Calculations on monoclinic ordered Ge1.5Si1.5N4 (space group No. 5) with DFT-LDA yield an a of 9.306 angstrom, a lattice constant b of 6.595 angstrom, a c lattice constant of 6.534 angstrom, a crystal density of 4.806 g/cc, an average nearest-neighbor distance of 1.752 angstrom and a conventional unit cell angle β of 134.5 deg.
With GGA-PBEsol, we obtain for orthorhombic Cd3Se2Te (space group No. 36) (+1% equibiaxial strain in (010)) an E(ε) − E(0) of 1.252 meV atom⁻¹ and a half-trace of the in-plane stress tensor (compression negative) of 0.786 GPa.
With GGA-PBEsol, we obtain for tetragonal cadmium oxyorthosilicate (space group No. 129) (-0.5% equibiaxial strain in (001)) an a of 6.783 angstrom, a c lattice constant of 5.051 angstrom, a crystal density of 6.365 g/cc, an average nearest-neighbor distance of 1.901 angstrom, a minimum first-shell distance around Cd of 2.138 angstrom and a distance from cadmium to the furthest atom in its first coordination sphere of 2.456 angstrom. Experimentally, unstrained Cd3SiO5 (P4/nmm) has a = 6.835, c = 4.954 Å (X-ray diffraction).
Calculations on monoclinic HfSn3S6Se2 (space group No. 8) with GGA-PBEsol yield a mean atomic volume of 23.8 Å3/atom.
With GGA-PBE, we obtain for CuAu-ordered Ga0.5Al0.5N (space group No. 115) a ΔE (vs. Pmc21 phase) of 11.28 meV atom⁻¹.
With r2SCAN meta-GGA, we obtain for monoclinic TiSi2O6 (space group No. 5) (ε_[010] = +1%, uniaxial) an a of 9.303 angstrom, a lattice constant b of 4.962 angstrom, a c lattice constant of 5.643 angstrom, a crystal density of 2.551 g/cc, an average nearest-neighbor distance of 1.641 angstrom and a minimum first-shell distance around Ti of 1.808 angstrom.
Calculations on TiSi3O8 (space group Cmmm) (-0.8% biaxial strain in the (100) plane) with DFT-LDA yield a calculated E_gap of 1.67 eV.
Calculations on cubic BaSrHfNbO6 (space group No. 216) with GGA-PBEsol yield an average DOS within approximately ±0.2 eV of the Fermi level of 0.226 states/eV per atom.
With PET-MAD-S 1.6 (machine-learned potential), we obtain for Hf3CN2 (space group C2/m) (-2% biaxial strain in the (001) plane) a mean atomic volume of 11.6 Å3/atom.
Calculations on trigonal ScGa2N3 (space group No. 156) with PW91 (remark: doubtful: it includes the strain energy of another functional's geometry) yield a formation enthalpy of -0.83 eV/atom.
Calculations on orthorhombic HfGeSi2O8 (space group No. 47) (uniaxially strained by +3.6% along [100], zero transverse strain) with GGA-PBE yield a harmonic average of the effective mass of holes over crystal directions of 1.728 mₑ and a longitudinal stress in uniaxial tension (+) or compression (−) of 16.32 GPa.
With CHGNet 0.3.0+D3(BJ) (machine-learned potential), we obtain for a 2D form of molybdenum(IV) telluride (remark: without LO-TO splitting) a highest phonon wavenumber at q = 0 (without LO–TO splitting) of 249 cm⁻¹.